Within r2SCAN, PtCuAl$_{2}$ in I$\bar{4}$m2 is found to have an intrinsic resistivity at 300 K of 8.5 μΩ cm.
Within PBEsol, BaLaPd$_{2}$Sb$_{2}$ in P$\bar{3}$m1 is found to have an intrinsic resistivity at 300 K of 29.4 μΩ cm.
Within r2SCAN, NbWSiP in Imm2 (remark: doubtful) is found to have an intrinsic resistivity at 300 K of 23.8 μΩ cm.
RhIn$_{2}$ in Fm$\bar{3}$m (in the unit cell of AuIn$_{2}$) was studied in PBEsol, where its intrinsic resistivity at 300 K equals 11.3 μΩ cm.
When LaH2 (Fm-3m) is measured, the resistivity is 30 μΩ cm (295 K). Within r2SCAN, fluorite-type LaH2 in Fm-3m is found to have an intrinsic resistivity at 300 K of 21.6 μΩ cm.
Experiment gives TaB2 (AlB2 type, P6/mmm) a resistivity of 33 μΩ cm. TaB$_{2}$ in Pmmn was studied in PBEsol, where its intrinsic resistivity at 300 K equals 30.5 μΩ cm.
Within PBEsol, ScGe in Cmcm is found to have an intrinsic resistivity at 300 K of 19.9 μΩ cm.
SrCu$_{2}$Ge$_{2}$ in I4/mmm was studied in PBEsol, where its intrinsic resistivity at 300 K equals 10.9 μΩ cm.
Within PBEsol, LaRuSn$_{3}$ in I4mm is found to have an intrinsic resistivity at 300 K of 26.8 μΩ cm.
Within PBEsol, BaPdSnSi$_{2}$ in I4mm is found to have an intrinsic resistivity at 300 K of 18.4 μΩ cm.
Within r2SCAN, TaRuGe in P$\bar{6}$m2 is found to have an intrinsic resistivity at 300 K of 29.1 μΩ cm.
LaCaNiCu in Amm2 was studied in r2SCAN, where its intrinsic resistivity at 300 K equals 49.6 μΩ cm.
LaAgZnGa2 in I-4m2 was studied in PBEsol, where its intrinsic resistivity at 300 K equals 14.8 μΩ cm.
CaLaPdAu in F$\bar{4}$3m was studied in r2SCAN, where its intrinsic resistivity at 300 K equals 24.3 μΩ cm.
Within PBEsol, WNi$_{3}$ in Pm$\bar{3}$n (remark: doubtful) is found to have an intrinsic resistivity at 300 K of 46.1 μΩ cm.
Li$_{2}$MgCd in Fm$\bar{3}$m was studied in r2SCAN, where its intrinsic resistivity at 300 K equals 8.1 μΩ cm.